Simulation summary

Q: What does EAM (force field) give for FePtNi$_6$ (P4/mmm, No. 123)?
A: The bulk modulus is 186 GPa.

Task: estimate the B3LYP result for MgPb2TeO6 (Fm-3m) (+1.5% biaxial strain in the (001) plane) (remark: doubtful: the step to a band edge, which was taken from another method's bands, may not hold here).
Answer: computed band gap 4.3 eV

Q: What does PET-OMat-S (machine-learned potential) give for ordered AgGa$_{1.75}$Al$_{0.25}$ (Amm2, No. 38)?
A: The formation energy is 0.0 eV/atom.

Q: What does PET-OMat-S (machine-learned potential) give for 2H-silicon carbide (initially wurtzite) (remark: doubtful: it includes the strain energy of another functional's geometry)?
A: The energy relative to the P3m1 structure is -775.7 meV/atom.

Q: What does r2SCAN give for Ta$_2$Nb$_4$C$_3$N$_3$ (P3m1, No. 156)?
A: The density of states within about 0.4 eV of the Fermi level is 0.375 states/eV per atom.

Task: estimate the PBE result for CuIn (R-3m) (on the lattice of AuIn) (remark: doubtful: it relaxed to a cell whose proportions differ from the given one's by over 8%).
Answer: density of states within about 0.2 eV of the Fermi level 0.431 states/eV per atom and mean Fermi velocity 11.15 10⁵ m/s

Q: What does PBEsol give for K$_6$Cl$_5$Br (Cmmm, No. 65) (remark: doubtful)?
A: The hole mass (harmonic mean over directions) is 1.174 m_e.

Q: What does vdW-DF-C09 give for CdCl2-type NiCl2 (R-3m) (-1% biaxial strain in the (0001) plane) (remark: doubtful)?
A: The electron effective mass is 1.46 m_e.

Q: What does HSE06@PBE give for 3R-gallium selenide ((0001) biaxial strain, ε = +1.2%)?
A: The computed smallest direct gap is 1.380 eV.
Experimentally, unstrained GaSe (R3m) has a band gap of 2.0 eV.

Task: estimate the r2SCAN result for ScCu$_2$InO$_4$ (P$\bar{3}$m1, No. 164).
Answer: formation energy -2.0 eV/atom

Task: estimate the vdW-DF-C09 result for TiPtAl$_2$ (Pmc2$_1$, No. 26).
Answer: density of states within about 0.2 eV of the Fermi level 0.740 states/eV per atom

Q: What does PBEsol give for YFeS3 (Pm-3m)?
A: The density is 4.503 g/cm³, the mean distance to the nearest neighbour is 2.416 Å, the lattice constant a is 4.462 Å and the mean distance from the Fe site to its 6 nearest neighbours is 2.231 Å.

Task: estimate the MACE-MPA-0 (machine-learned potential) result for Cd$_2$SnGeO$_6$ (R3, No. 146).
Answer: bulk modulus 133 GPa

Q: What does PBEsol give for molybdenum phosphide (P$\bar{6}$m2, No. 187) ((0001) biaxial strain, ε = +1.2%)?
A: The volume is 14 Å³/atom.
Experiment gives unstrained MoP (P-6m2) a volume of 14.35 Å³/atom (diffraction).

Q: What does MACE-MPA-0 (machine-learned potential) give for KLaSi$_4$ (Pmmm, No. 47) (remark: without LO-TO splitting)?
A: The highest zone-center phonon is 384 cm-1.

Q: What does GFN1-xTB (tight binding) give for β-silicon nitride (P6$_3$/m, No. 176) ((10$\bar{1}$0) biaxial strain, ε = -0.75%)?
A: The hole mass (harmonic mean over directions) is 1.708 m_e, the energy relative to the unstrained cell is 1.388 meV/atom and the mean in-plane stress, positive in tension is -2.640 GPa.